Formula; Symmetry; Method; Remark; Result; experiment
ZrTiO₄; P2/c, No. 13; r2SCAN+U; -; calculated min. direct gap 3.94 eV; ZrTiO4 (alloy, Pbcn): band gap 3.65 eV (diffuse reflectance at room temperature)
Pr₃Si₂S₈I; C2/c, No. 15; HSE06 hybrid DFT; 4f levels left out; calculated min. direct gap 3.53 eV; -
PbTi₂O₆; C2/m, No. 12; HSE06 hybrid DFT; -; "calculated min. direct gap 2.70 eV; volumetric mass density 6.18 g/cm³; E_hull (compound itself excluded from the hull) 33 meV/atom"; -
In2Te5(I); Cc; HSE06 hybrid DFT; -; calculated min. direct gap 1.64 eV; -
Ag₂HgSiSe₄; I-4, No. 82; HSE06 hybrid DFT; -; calculated min. direct gap 1.41 eV; -
chalcopyrite ZnGeSb₂; -; HSEsol; -; "calculated min. direct gap 0.61 eV; volumetric mass density 5.71 g/cm³; E_hull (compound itself excluded from the hull) 18 meV/atom"; -
Sr3(BO3)2; R-3c; HSE06 hybrid DFT; -; calculated min. direct gap 6.31 eV; -
Ni₂FeTi₃(PO₄)₆; R3, No. 146; r2SCAN+U; -; calculated min. direct gap 0.49 eV; -
BaMgTe₂; Pnma, No. 62; HSE06 hybrid DFT; -; calculated min. direct gap 1.95 eV; -
La₂Sn₂O₇; P2₁/c, No. 14; HSE06 hybrid DFT; -; "calculated min. direct gap 3.60 eV; calculated band gap in the presence of spin-orbit coupling 3.60 eV"; "La2Sn2O7 (cubic, Fd-3m): optical gap 3.93 eV (hydrothermal powder, 13 nm crystallites, from absorption edge, UV-vis diffuse reflectance); La2Sn2O7 (pyrochlore, Fd-3m): band gap 4.3 eV"
Cd3BeS4; I-42m; r2SCAN meta-GGA; -; calculated min. direct gap 2.15 eV; -
MnZrO3; R3c; r2SCANh; -; "calculated min. direct gap 4.17 eV; calculated band gap in the presence of spin-orbit coupling 4.13 eV; volumetric mass density 5.34 g/cm³; E_hull (compound itself excluded from the hull) 32 meV/atom"; -
Ti₈O₁₃; P-1, No. 2; HSE06 hybrid DFT; -; "calculated min. direct gap 1.88 eV; volumetric mass density 4.30 g/cm³; E_hull (compound itself excluded from the hull) 10 meV/atom"; -
CaSn2O5; Cmcm; HSE06 hybrid DFT; -; calculated min. direct gap 3.29 eV; -
Cu2ZnSiTeSe3; Cm; HSE06 hybrid DFT; -; calculated min. direct gap 1.34 eV; -
K2Er2B2SeO10; P21/c; HSE06 hybrid DFT; 4f levels left out; calculated min. direct gap 4.33 eV; -
MgTiN₂; R-3m, No. 166; r2SCANh; -; "calculated min. direct gap 2.41 eV; volumetric mass density 4.29 g/cm³; E_hull (compound itself excluded from the hull) -134 meV/atom"; -
MgAlCrO4; Imma; r2SCAN+U; -; calculated min. direct gap 3.72 eV; -
CaGa₂Si₂O₈; P-1, No. 2; HSE06 hybrid DFT; -; "calculated min. direct gap 6.02 eV; calculated band gap in the presence of spin-orbit coupling 6.02 eV"; -
Cu4HfTe4; P-43m; HSE06 hybrid DFT; -; calculated min. direct gap 2.33 eV; -
CaPbTe₂; P4/mmm, No. 123; HSE06 hybrid DFT; -; calculated min. direct gap 1.39 eV; -
SrGa₂O₄; P6₃, No. 173; r2SCANh; -; "calculated min. direct gap 4.49 eV; calculated band gap in the presence of spin-orbit coupling 4.49 eV; volumetric mass density 4.81 g/cm³; E_hull (compound itself excluded from the hull) 18 meV/atom"; SrGa2O4 (phase not stated): optical gap 4.7 eV (optical absorption)
K₃Y(BO₃)₂; Pnnm, No. 58; HSE06 hybrid DFT; -; "calculated min. direct gap 4.87 eV; calculated band gap in the presence of spin-orbit coupling 4.87 eV"; -
Li₂SrSnTe₄; I-42m, No. 121; HSE06 hybrid DFT; -; "calculated min. direct gap 1.19 eV; calculated band gap in the presence of spin-orbit coupling 1.18 eV; volumetric mass density 4.73 g/cm³; E_hull (compound itself excluded from the hull) 11 meV/atom"; -